Simulation summary

Formula; Symmetry; Theory; Result; measured
potassium ferrate(V); P2_1/m, #11; r²SCAN; volume 17.7 Å³/atom; K3FeO4 (Pnma): volume 17.15 Å³/atom (diffraction)
Ba2YFe3O8; P4/mmm, #123; r²SCAN; formation energy -2.53 eV/atom; -
KMnO2; P2_1/m, #11; r2SCANh; calculated band gap 3.43 eV; -
Rb2YTiCl6; P-3m1, #164; r2SCAN+U; volume 28.9 Å³/atom; -
Ba3P4; Fdd2, #43; HSE; calculated least direct gap 1.09 eV; -
NiTa2Se2S3; Cmcm; r2SCAN+rVV10; volume 20.7 Å³/atom; -
MgAu2Pb; P6_3/mmc, #194; r²SCAN; bulk modulus 76 GPa; -
MgTi2Rh5Pd4; Pmm2; r²SCAN; bulk modulus 197 GPa; -